Computed values

Calculations on TiNiSi4 (space group R-3m) (+0.75% uniaxial strain along [11-20]) with PET-OMat-S (machine-learned potential) (remark: without LO-TO splitting) yield a highest Γ-point phonon frequency of 390 cm-1.
With DFT (PBEsol), we obtain for Au3La3SbP2H3 (space group R3, rhombohedral) (lattice fixed to that of La3Au3SbAs2H3) (remark: without LO-TO splitting) a highest Γ-point phonon frequency of 1187 cm-1.
Calculations on CaSiF6 (space group Fm-3m, cubic) with HSE06 hybrid DFT (remark: without LO-TO splitting) yield a highest Γ-point phonon frequency of 719 cm-1.
Calculations on Fr2TlInI6 (space group Fm-3m) with PBEsol+D3(BJ)-ATM+SOC (remark: without LO-TO splitting) yield a highest Γ-point phonon frequency of 140 cm-1.
Calculations on CdAgNaSiS2Se2 (space group P1, triclinic) with DFT (PBEsol) (remark: without LO-TO splitting) yield a highest Γ-point phonon frequency of 506 cm-1.
Calculations on monoclinic Cu2SiS3 (+3.6% uniaxial deformation along [001]) with r2SCAN meta-GGA (remark: without LO-TO splitting) yield a highest Γ-point phonon frequency of 548 cm-1.
Calculations on ε-InSe (biaxially strained by +2.4% in the (0001) plane) with r²SCAN+D3(BJ) (remark: without LO-TO splitting) yield a highest Γ-point phonon frequency of 220 cm-1. Measurements on unstrained InSe (P-6m2) find a highest zone-centre phonon of 226 cm⁻¹ (Raman scattering).
Calculations on Al4P3As (space group Amm2) with PET-OMat-S (machine-learned potential) (remark: without LO-TO splitting) yield a highest Γ-point phonon frequency of 418 cm-1.
Calculations on Zn2Cd3STe4 (space group Cm, monoclinic) (-3.6% (010) biaxial strain, out-of-plane dimension fixed) with DFT (PBEsol) (remark: without LO-TO splitting) yield a highest Γ-point phonon frequency of 320 cm-1.
Calculations on CaCu3B (space group P-6m2) with DFT (PBEsol) (remark: without LO-TO splitting) yield a highest Γ-point phonon frequency of 405 cm-1.
Calculations on TlRbSb2S4 (space group C2, monoclinic) with MACE-MPA-0 (machine-learned potential) (remark: doubtful: it relaxed to a cell whose proportions differ from the given one's by over 8%; without LO-TO splitting) yield a highest Γ-point phonon frequency of 316 cm-1.
With r2SCAN meta-GGA, we obtain for Al2Se2Te (space group I41md) (-3% uniaxial strain along [100]) (remark: without LO-TO splitting) a highest Γ-point phonon frequency of 438 cm-1.
With DFT (PBEsol), we obtain for ScV2Al4 (space group I4/mmm) (remark: without LO-TO splitting) a highest Γ-point phonon frequency of 398 cm-1.
With r2SCAN meta-GGA, we obtain for Cd3HgSeTe3 (space group R3m, rhombohedral) (remark: without LO-TO splitting) a highest Γ-point phonon frequency of 180 cm-1.
Calculations on FeAsTe (space group P21/c) (-3% uniaxial strain along [010]) with r2SCAN meta-GGA (remark: without LO-TO splitting) yield a highest Γ-point phonon frequency of 337 cm-1.
Calculations on PtRh2Ru (space group I-4m2, tetragonal) (+1% uniaxial deformation along [001]) with r2SCAN meta-GGA (remark: without LO-TO splitting) yield a highest Γ-point phonon frequency of 210 cm-1.
Calculations on Zn3Cd4S5Te2 (space group R3m, rhombohedral) (biaxially strained by -0.5% in the (0001) plane) with Stillinger-Weber (force field) (remark: without LO-TO splitting) yield a highest Γ-point phonon frequency of 434 cm-1.
With rVV10, we obtain for Ge2As2Te5 (space group P-3m1, trigonal) (-1.5% uniaxial deformation along [11-20]) (remark: without LO-TO splitting) a highest Γ-point phonon frequency of 178 cm-1.
Calculations on Sn2InAg (space group P4/mmm, tetragonal) (strained +4.5% in shear between [100] and [001]) with PET-OMat-S (machine-learned potential) (remark: without LO-TO splitting) yield a highest Γ-point phonon frequency of 114 cm-1.
With HSE06 hybrid DFT, we obtain for VTi2SiC4 (space group P3m1) (remark: without LO-TO splitting) a highest Γ-point phonon frequency of 801 cm-1.
Calculations on Fe4Ga3 (space group I4/mmm) with DFT (PBEsol) (remark: without LO-TO splitting) yield a highest Γ-point phonon frequency of 275 cm-1.
With r2SCAN meta-GGA, we obtain for AgCdCl3 (space group P-31m, trigonal) (lattice fixed to that of MgAgCl3) (remark: without LO-TO splitting) a highest Γ-point phonon frequency of 264 cm-1.
Calculations on BSi2Bi (space group I-42d) with DFT (PBEsol) (remark: without LO-TO splitting) yield a highest Γ-point phonon frequency of 694 cm-1.
With MACE-MPA-0 (machine-learned potential), we obtain for CdMnTe2 (space group Pmm2) (on the lattice of CdZnTe2) (remark: without LO-TO splitting) a highest Γ-point phonon frequency of 183 cm-1.